First-principles data

- InRhNiHf [F-43m]: DFT (r2SCAN) lowest optical phonon at the zone centre (negative if imaginary) 123.1 cm⁻¹
- Pt2ZrS2Se4 [Cm]: rVV10 shear modulus (Hill average) 21.93 GPa, Young's modulus (Hill average) 55.87 GPa, Poisson's ratio (Hill average) 0.274, hole mass (harmonic mean over directions) 0.571 m_e
- PdSrO3 [P6322]: DFT (PBEsol) (remark: doubtful) mean electron effective mass 2.13 m_e
- gamma-TaNO: SevenNet-0+D3(BJ) (machine-learned potential) lowest optical phonon at the zone centre (negative if imaginary) 62.97 cm⁻¹
- Ta2HfSi2C5 [P3m1]: DFT (LDA) density of states within about 0.2 eV of the Fermi level 0.302 states/eV per atom
- europium dicarbide (EuC2) [I4/mmm]: PET-OMat-S (machine-learned potential) volume 16.6 Å³/atom; vs measured: EuC2 (C2/c): volume = 18.70 Å³/atom (298 K, diffraction)
- Zn2Pt [P-3m1]: DFT (PBEsol) lowest optical phonon at the zone centre (negative if imaginary) 83.04 cm⁻¹
- Sn2Ag3Au3 [P-6m2]: AM05 computed band gap 0.00 eV